Computed values

With GGA-PBEsol, we obtain for copper gallium scandium oxide (Cu$_2$GaScO$_4$) (space group No. 164) a volume of 11.8 Å³/atom.
Calculations on high-pressure orthorhombic FeP$_4$ with HSE06 hybrid DFT yield a volume of 13.9 Å³/atom. Experimentally, it has a volume of 14.13 Å³/atom (diffraction).
With HSE06+D3(BJ), we obtain for C$_4$H$_5$N$_3$S (space group No. 2) a volume of 10.7 Å³/atom. In the lab, it shows a volume of 10.78 Å³/atom (113 K, diffraction).
With r2SCAN meta-GGA, we obtain for barium lanthanum tantalum oxide (Ba$_2$LaTaO$_6$) (space group No. 12) (uniaxial [100] strain of +1%) a volume of 16.3 Å³/atom.
With r2SCAN meta-GGA, we obtain for barium zirconium titanium oxide (Ba$_3$ZrTi$_2$O$_9$) (space group No. 38) a volume of 13.5 Å³/atom.
With GGA-PBEsol, we obtain for Li$_4$HF$_3$ (space group No. 221) (uniaxial [111] strain of +0.75%) a volume of 8.1 Å³/atom.
Calculations on LaNa3S3 (space group R-3) with r2SCAN meta-GGA yield a volume of 25.6 Å³/atom.
Calculations on MoGa12 (space group Im-3) with r2SCAN meta-GGA (remark: doubtful) yield a volume of 17.7 Å³/atom.
With GGA-PBEsol, we obtain for CuCN (space group No. 183) (under biaxial strain of +2.4% in the (11$\bar{2}$0) plane) a volume of 15.4 Å³/atom.
With PET-OMat-S (machine-learned potential), we obtain for NbMo$_3$CN$_3$ (space group No. 156) a volume of 10.5 Å³/atom.
With MACE-MPA-0+D3(BJ) (machine-learned potential), we obtain for strontium scandium oxide (Sr$_2$Sc$_2$O$_5$) (space group No. 123) (under biaxial strain of -2.25% in the (100) plane) a volume of 14.2 Å³/atom.
With r2SCAN meta-GGA, we obtain for HfZrO4 (space group Cmmm) a volume of 12.6 Å³/atom.
With r2SCAN meta-GGA, we obtain for ZrTi$_5$Fe$_4$Cu$_2$ intermetallic (space group No. 139) a volume of 13.8 Å³/atom.
With MACE-MPA-0 (machine-learned potential), we obtain for NbO2 (space group I41/amd) (+3% biaxial strain in the (001) plane) a volume of 13.3 Å³/atom. As measured, unstrained NbO2 (I41/a) has a volume of 11.72 Å³/atom (diffraction).
Calculations on tetragonal CHN (pressurized to 1 GPa) with optB86b-vdW yield a volume of 11.5 Å³/atom.
Calculations on Lu$_2$IrCo intermetallic (space group No. 123) (pressurized to 10 GPa) with CHGNet 0.3.0 (machine-learned potential) yield a volume of 16.8 Å³/atom.